Simulation summary

CrNb₁₁ in #65 | r2SCAN meta-GGA | elastic Debye temperature: 200.0 K
trimanganese silicide in #221 | r2SCAN meta-GGA | elastic Debye temperature: 537.2 K
Pb₂Li₂Se₃ in #12 | optB88-vdW | elastic Debye temperature: 178.8 K
Sn₂CoZr₄Hf₂ in #38 | r2SCAN meta-GGA | elastic Debye temperature: 316.6 K
ordered LaAl₀.₂₅Ga₀.₇₅O₃ in #2 | r2SCAN meta-GGA | elastic Debye temperature: 525.9 K
PdRh₆Co in #123 | PET-OMat-S (machine-learned potential) | elastic Debye temperature: 425.6 K
Al₃Cu₂CoZrScLi in #6 | r2SCAN meta-GGA | elastic Debye temperature: 393.6 K
CoPd₂Re in #139 | DFT-LDA | elastic Debye temperature: 424.4 K
Heusler Co₂MnSi in #225 | DFT (PBEsol) | elastic Debye temperature: 592.2 K; vs experimental value: Debye temperature = 520 K (calorimetric, low-temperature specific heat)
ordered LiMg₀.₅Cd₀.₅Sb in #115, in the unit cell of Li₂MgCdBi₂ | r2SCAN meta-GGA | elastic Debye temperature: 269.5 K
NiMn2NbO6 in P1 | HSE06 hybrid DFT | elastic Debye temperature: 523.4 K
hafnium(IV) nitride in #62 | r2SCAN meta-GGA | elastic Debye temperature: 441.5 K
Au₅Ta in #65 | HSE06 hybrid DFT | elastic Debye temperature: 174.9 K
HfNF in #166 | DFT (PBEsol) | elastic Debye temperature: 378.1 K
MnFePtPd in Imm2 | MACE-MPA-0 (machine-learned potential) | elastic Debye temperature: 334.4 K
BiCdAu₆ in #25 | DFT (PBEsol) | elastic Debye temperature: 136.6 K
ordered NaIn₀.₅Al₀.₅Te₂ in #82 | r2SCAN meta-GGA | elastic Debye temperature: 134.7 K
CdNa₄As₂ in #166 | DFT (PBEsol) | elastic Debye temperature: 208.3 K
NaKRbSb in #164 | DFT (PBEsol) | elastic Debye temperature: 174.4 K
Au3VS3Te in R3m | r2SCAN meta-GGA | elastic Debye temperature: 168.5 K
ordered ZrVSi₀.₂₅Ge₀.₇₅ in #6 | r2SCAN meta-GGA | elastic Debye temperature: 482.8 K
LiAgSc2Se4 in I-4 | HISS | elastic Debye temperature: 178.1 K
PtAuSb2 in P-3m1 | DFT-LDA | elastic Debye temperature: 165.6 K
ordered LaCdSi₀.₂₅Ge₀.₇₅ in #5 | r2SCAN meta-GGA | elastic Debye temperature: 274.2 K